With DFT-PBE, we obtain for D022 tantalum trialuminide (I4/mmm, #139) a volume of 16.0 Å³/atom. In the lab, it shows a volume of 15.75 Å³/atom (293 K, diffraction).
Calculations on cupric sulfide (P6$_{3}$mc, #186) with r²SCAN+D3(BJ) yield a volume of 16.9 Å³/atom. Experiment gives CuS (P63/mmc) a volume of 16.96 Å³/atom (295 K, diffraction).
With DFT-PBEsol, we obtain for ordered Na$_{0.5}$Li$_{0.5}$S (P6$_{3}$/mmc, #194) (-1.5% (0001) biaxial strain) a volume of 18.7 Å³/atom.
With DFT-PBE, we obtain for GeSiC2 (P-4m2) a volume of 11.3 Å³/atom.
Calculations on FeMnSe$_{2}$ (P-3m1, #164) (uniaxially strained by -0.8% along [0001]) with PET-OMat-S (machine-learned potential) yield a volume of 16.1 Å³/atom.
With DFT-PBEsol, we obtain for MoTaN$_{2}$ (P3m1, #156) (uniaxially strained by +0.5% along [0001]) a volume of 10.3 Å³/atom.
Calculations on zinc-blende cadmium(II) telluride with PET-OMat-S+D3(BJ) (machine-learned potential) yield a volume of 34.7 Å³/atom. Experimentally, it has a volume of 34.01 Å³/atom (diffraction).
Calculations on NbTaC (P3m1, #156) (uniaxially strained by +2% along [1-100]) with DFT-PBEsol yield a volume of 13.8 Å³/atom.
With MACE-MPA-0+D3(BJ) (machine-learned potential), we obtain for AlGa$_{2}$Sb$_{3}$ (P3m1, #156) a volume of 28.8 Å³/atom.
Calculations on cubic perovskite barium zirconium oxide (-1.5% (001) biaxial strain) with DFT (LDA) yield a volume of 14.1 Å³/atom. As measured, unstrained BaZrO3 (Pm-3m) has a volume of 14.73 Å³/atom (diffraction).
Calculations on PbCNi$_{3}$ (Pm-3m, #221) with DFT-PBE yield a volume of 12.4 Å³/atom.
Calculations on CrMn4In (P63mc) with DFT-PBE yield a volume of 12.8 Å³/atom.